In experiments on In5P3As2 (alloy, F-43m), the band gap is 0.93 eV (film, 4 K, photoluminescence). Within PBE0, In5P3As2 (I-4m2, tetragonal) is found to have a calculated energy band gap of 1.35 eV.
Ga4CaBaO8 (Imm2, orthorhombic) (at a pressure of 5 GPa) was studied in r2SCAN, where its ε(0) equals 10.1.
Within r2SCAN, Ga2AuAgSe4 (I-4, tetragonal) is found to have a V/N of 24.7 Å3/atom.
Ga6PdY (P4/mmm, tetragonal) was studied in HSE06, where its calculated energy band gap equals 0.00 eV.
Cu3PtGa4 (P4/mmm) (on the lattice of Ir3PtGa4) was studied in HISS+SOC, where its calculated energy band gap equals 0.00 eV.
Hf3TaPd2Sb6 (Fmm2) was studied in PET-MAD-S 1.6 (machine-learned potential), where its Voigt–Reuss–Hill shear modulus equals 39.54 GPa, its polycrystalline Young's modulus (Hill) equals 105.9 GPa, its highest phonon frequency at q = 0 for the cell used in the calculation equals 193.9 cm⁻¹, its energy of mixing ΔE_mix (reference states: Ta2PdSb3 and Hf2PdSb3, both in space group P-4m2) equals 3.336 meV/atom, its isotropic Poisson ratio (VRH) equals 0.339 and its speed of sound (longitudinal, polycrystalline) equals 3.914 km/s.
LiIn3 (Pm-3m, cubic) was studied in r2SCAN, where its V/N equals 22.9 Å3/atom.
Within HSE06+D3, IF (Cmcm, orthorhombic) is found to have a min. optical phonon freq. at Γ (imag. as negative) of 14.94 cm⁻¹.